First-principles data

In the lab, YOF (R-3m) shows a band gap of 7.2 eV (powder). Within hybrid DFT (HSE06), tetragonal yttrium oxyfluoride is found to have a computed energy gap of 6.6 eV. Within revTPSS, As3 Bi1 In4 (P-43m, no. 215) is found to have a computed energy gap of 0.0 eV. As measured, unstrained BeO (wurtzite, P63mc) has a band gap of 10.6 eV. Within r2SCAN0, BeO (P42/mnm) (+1% uniaxial strain along [001], other dimensions held) is found to have a computed energy gap of 10.2 eV. Fe3AlGe2 (Cmmm) was studied in hybrid DFT (HSE06), where its computed energy gap equals 0.0 eV. Within HISS, intermetallic LuCu4In (F-43m, no. 216) is found to have a computed energy gap of 0.0 eV. the cesium erbium sulfide CsErS2 (R-3m, no. 166) (+1.2% biaxial strain in the (0001) plane) was studied in DFT (r2SCAN), where its computed energy gap equals 0.0 eV. In the lab, unstrained Nb3Ir (Pm-3n) shows a band gap of 0 eV (a metal, no gap). Within AM05, A15 Nb3Ir (-0.5% biaxial strain in the (001) plane) is found to have a computed energy gap of 0.0 eV. BaAg2GeSSe3 (P1) was studied in evGW0@r2SCAN, where its computed energy gap equals 1.4 eV. Within hybrid DFT (HSE06), B2 Nb4 Sn1 Te1 (P-6m2, no. 187) (+2.4% uniaxial strain along [11-20]) is found to have a computed energy gap of 0.0 eV. Within optB86b-vdW, intermetallic WPtNi (I4mm, no. 107) is found to have a computed energy gap of 0.0 eV. intermetallic IrCuAl3 (I4mm, no. 107) was studied in hybrid DFT (HSE06), where its computed energy gap equals 0.0 eV. As measured, AuSn (B8_1, P63/mmc) has a band gap of 0 eV (a metal, no gap). Within MS1, intermetallic AuSn (Fddd, no. 70) is found to have a computed energy gap of 0.0 eV. Within hybrid DFT (HSE06), intermetallic CaScTaIr2 (I-4m2, no. 119) is found to have a computed energy gap of 0.0 eV. Measurements on SiC (4H, P63mc) find a band gap of 3.2 eV (298 K). silicon carbide (Imm2, no. 44) was studied in evGW0@r2SCAN, where its computed energy gap equals 1.2 eV. Within hybrid DFT (HSE06), Bi2 Br1 La1 O4 (P4/mmm, no. 123) is found to have a computed energy gap of 2.1 eV. Within HISS+SOC, ZrTiAs2O (C2/m) is found to have a computed energy gap of 0.0 eV. Within DFT (r2SCAN), the silver mercury gallium sulfide AgHg2GaS4 (I-42m, no. 121) (+2% biaxial strain in the (001) plane) is found to have a computed energy gap of 0.5 eV. Within hybrid DFT (HSE06), K1 Se1 Te1 Y1 (R3m, no. 160) is found to have a computed energy gap of 2.2 eV. Within DFT (LDA), RbCuS (I4/mmm) is found to have a computed energy gap of 1.4 eV. the calcium cadmium bromide Ca2CdBr6 (C2/m, no. 12) was studied in HSE06+D3(BJ), where its computed energy gap equals 4.3 eV. Experiment gives BaF2 (Fm-3m) a band gap of 10.6 eV (probably a direct gap, at 298 K, by two-photon absorption). Within LAK, cubic BaF2 (Fm-3m) (started as C2/m) is found to have a computed energy gap of 7.0 eV. In the lab, ZrSiO4 (body-centred tetragonal, I41/amd) shows a band gap of 6.5 eV (approximate experimental value). Within SCAN0, zirconium orthosilicate (I-4m2, no. 119) is found to have a computed energy gap of 6.0 eV. Within hybrid DFT (HSE06), intermetallic Ir2PtNiAl2 (P4mm, no. 99) (on the lattice of Co2PtNiAl2) is found to have a computed energy gap of 0.0 eV. Within DFT (PBEsol), Al2 Ge1 P2 Si1 (Cm, no. 8) is found to have a computed energy gap of 0.7 eV. Within r2SCAN+D3(BJ), Ca2LaP2 (R-3m) is found to have a computed energy gap of 0.0 eV. HgZn4Te5 (R3m) (at 0.5 GPa) was studied in AM05, where its computed energy gap equals 0.4 eV. Within DFT (r2SCAN), Ga2 S1 Se1 Te2 Zn1 (P1, no. 1) is found to have a computed energy gap of 1.7 eV. Ag2HgSiSSe3 (Cm) was studied in hybrid DFT (HSE06), where its computed energy gap equals 1.0 eV. Ba2 H2 Se1 (I4/mmm, no. 139) was studied in hybrid DFT (HSE06), where its computed energy gap equals 3.0 eV. Within hybrid DFT (HSE06), Hf3TiBi2P2 (P3m1) is found to have a computed energy gap of 0.0 eV. Experiment gives WO3 (P21/c) a band gap of 2.8 eV (n-type). Within hybrid DFT (HSE06), tetragonal tungstic oxide (P4/ncc, no. 130) (+1% biaxial strain in the (001) plane) (remark: doubtful) is found to have a computed energy gap of 1.7 eV. the aluminum selenide Al2Se5 (I4/m, no. 87) (+0.5% biaxial strain in the (001) plane) was studied in r2SCAN+D3(BJ)-ATM, where its computed energy gap equals 1.9 eV.